According to HSE06, Y3O4At (P4/mmm, no. 123) (keeping the La3O4At lattice) has a mean distance to the nearest neighbour of 2.484 Å and a mean distance from the Y site to its first shell of neighbours of 2.354 Å.
At the MACE-MPA-0 (machine-learned potential) level, Cd2Pb3S5 (R-3m, no. 166) shows an elastic constant C44 of 26.08 GPa, a Poisson's ratio (Hill average) of 0.342, a longitudinal speed of sound in a polycrystal of 3.516 km/s, a transverse speed of sound in a polycrystal of 1.722 km/s and an elastic Debye temperature of 198.8 K.
According to HSE06, Ti5TaC4 (P3m1, no. 156) has a density of states within about 0.2 eV of the Fermi level of 0.215 states/eV per atom, a spin polarisation near the Fermi level of 4.08 % and a largest spin moment on one atom of 0.339 μB.
At the r2SCAN+rVV10 level, Ni2RuTi2Si5 (I4mm, no. 107) (ordering with I4mm symmetry, 69% of pairs unlike) shows a volume of 12.6 Å³/atom.
At the r2SCAN0 level, thiourea phase I (CH4N2S) (under 4 GPa) shows a calculated smallest direct gap of 5.292 eV.
According to PBEsol, InCuSbO4 (Imma, no. 74) has a formation energy of -1.05 eV/atom.
In experiments on CaIn2S4 (Fd-3m), the optical gap is 2.03 eV (powder, direct, hydrothermal microspheres, UV-Vis DRS Tauc plot). At the CAM-B3LYP level, calcium indium sulfide (R3m, no. 160) shows a calculated smallest direct gap of 4.465 eV.
According to rVV10, (benzene)tricarbonylchromium (P21/m, no. 11) has a mean electron effective mass of 2.75 m_e.
At the PBEsol level, Pb4Au3CuLa2 (P-4m2, no. 115) shows a volume of 25.0 Å³/atom.
When Cu2SiTe3 (phase not stated) is measured, the density is 5.47 g/cm³. At the PBEsol level, Cu2SiTe3 (Cm, no. 8) shows a lattice constant a of 7.297 Å, a lattice constant b of 12.49 Å, a lattice constant c of 7.162 Å, a density of 5.817 g/cm³, a mean distance to the nearest neighbour of 2.513 Å and a β of the conventional cell of 109.8 °.
According to r2SCAN+SOC, LaNi2Ge2 (I4/mmm) has a density of states within about 0.4 eV of the Fermi level of 0.794 states/eV per atom.
According to AM05, PdSrAs (P-6m2, no. 187) has a lowest optical phonon at the zone centre (negative if imaginary) of 106.1 cm⁻¹.
According to PET-OMAD-S (machine-learned potential), AlHg2AgSe2S2 (P1, no. 1) has a bulk modulus of 57 GPa.
According to HSE06, SrH2F4 (Fddd) has a formation energy of -2.75 eV/atom.
At the DD-r2SCANH level, C26H12S8 (P-1, no. 2) (under 1 GPa) shows a calculated band gap of 2.47 eV.
At the LDA level, plutonium diselenide (P4/nmm, no. 129) shows a net magnetic moment of 1.64 μB/atom.
Experimentally, CaV2O6 (C2/m) has a = 10.049, b = 3.671, c = 7.033 Å (powder XRD, on the paper's own axes). At the r2SCAN level, CaV2O6 (C2/m) shows a lattice constant a of 10.12 Å, a lattice constant b of 3.642 Å, a lattice constant c of 7.142 Å, a density of 3.090 g/cm³, a mean distance to the nearest neighbour of 1.781 Å and a β of the conventional cell of 103.6 °.
At the MN15-L level, PtBa2O2F2 (I4/mmm, no. 139) shows a density of states within about 0.2 eV of the Fermi level of 0.247 states/eV per atom.
At the r2SCAN+rVV10 level, Sn3Hf2S4Se6 (P3m1, no. 156) (ε_biax = +0.75% in the (0001) plane) shows a hole mass (harmonic mean over directions) of 0.302 m_e.
At the PBEsol level, MgGa2HfO6 (R3) shows a volume of 10.5 Å³/atom.
At the PET-MAD-S 1.6 (machine-learned potential) level, ordered Cs0.25Rb0.25K0.5Cl (P2/m, no. 10) shows a formation energy of -2.24 eV/atom.
At the PBEsol level, AlCo8 (I4/mmm, no. 139) (spin-paired calculation) (remark: doubtful) shows an energy relative to the ferromagnetic start of 130.2 meV per Co atom.
At the rev-vdW-DF2 level, ZrWS2Se2 (P3m1, no. 156) shows a formation energy of -0.96 eV/atom.
According to r2SCAN, PdPtFe3Mn3 (P4mm, no. 99) (keeping the Mn3Fe3PtNi lattice) has a density of states within about 0.2 eV of the Fermi level of 0.593 states/eV per atom, a spin polarisation near the Fermi level of -49.76 % and a largest spin moment on one atom of 3.788 μB.
According to HSE06, ordered Cd0.8Zn0.2Se0.2Te0.8 (I-4m2, no. 119) has a calculated smallest direct gap of 1.588 eV.
At the PET-OMat-S (machine-learned potential) level, AgAuS4 (P2/c, no. 13) (ε_biax = +3% in the (001) plane) shows a volume of 22.6 Å³/atom.
At the HSE06 level, cubic TaPb2ScO6 (Fm-3m, no. 225) (under 6 GPa) shows a calculated band gap of 3.66 eV.
According to r2SCAN, ordered Hf0.75Zr0.25O2 (P-1, no. 2) has a hole mass (harmonic mean over directions) of 1.087 m_e and an energy relative to the Pm order of -0.177 meV/atom.
At the PBEsol level, Fe3Cr5Mn3Si5 (R3m, no. 160) (ε_biax = -1.5% in the (0001) plane) (remark: doubtful: the cells may be in different spin or electronic states, so their differences needn't come from the stated change) shows a density of states within about 0.4 eV of the Fermi level of 0.899 states/eV per atom.
According to r2SCAN, NbK2Cl2Br4 (C2/m, no. 12) (under 1.5 GPa) has a volume of 28.0 Å³/atom.
At the PBEsol level, GaNi3 (I4/mmm, no. 139) shows a density of states within about 0.2 eV of the Fermi level of 1.264 states/eV per atom, a mean Fermi velocity of 1.912 10⁵ m/s, a shear modulus (Hill average) of 75.66 GPa, a Young's modulus (Hill average) of 202.3 GPa, an elastic constant C11 of 281.1 GPa and an elastic constant C12 of 149.3 GPa.
According to r2SCAN, Sc2BC2 (I4/mmm, no. 139) (ε_biax = +1.5% in the (001) plane) has a density of states within about 0.2 eV of the Fermi level of 0.364 states/eV per atom, an energy relative to the unstrained cell of 5.703 meV/atom and a mean in-plane stress, positive in tension of 5.097 GPa.